When blue gold (AuIn2) is calculated with AM05, the volume is 23 Å³ per atom. In the lab, it shows a volume of 22.91 Å³/atom (diffraction).
We ran PBE on ordered LiTa0.5Nb0.5O3 in No. 146 (biaxial ε∥ = -2%, (0001) plane) and found that its volume is 11 Å³ per atom.
When ordered Sn0.375Ge0.625 in No. 156 (-1% axial strain in the [1-100] direction) is calculated with PBE, the volume is 28 Å³ per atom.
We ran PBE on TiPt2NiSi4 in No. 6 (biaxial ε∥ = +1.6%, (010) plane) and found that its volume is 15 Å³ per atom.
When cubic potassium cadmium fluoride is calculated with r²SCAN, the volume is 17 Å³ per atom. Experimentally, KCdF3 (Pnma) has a volume of 16.13 Å³/atom (diffraction).
We ran AM05 on Cs3BrI2 in No. 12 (pressurized to 3 GPa) and found that its volume is 39 Å³ per atom.
We ran PBE on ZrTi2VO8 in No. 35 and found that its volume is 11 Å³ per atom.
We ran MACE-MPA-0 (machine-learned potential) on ordered PbHf0.5Zr0.5O3 in No. 123 (pressurized to 8 GPa) and found that its volume is 14 Å³ per atom.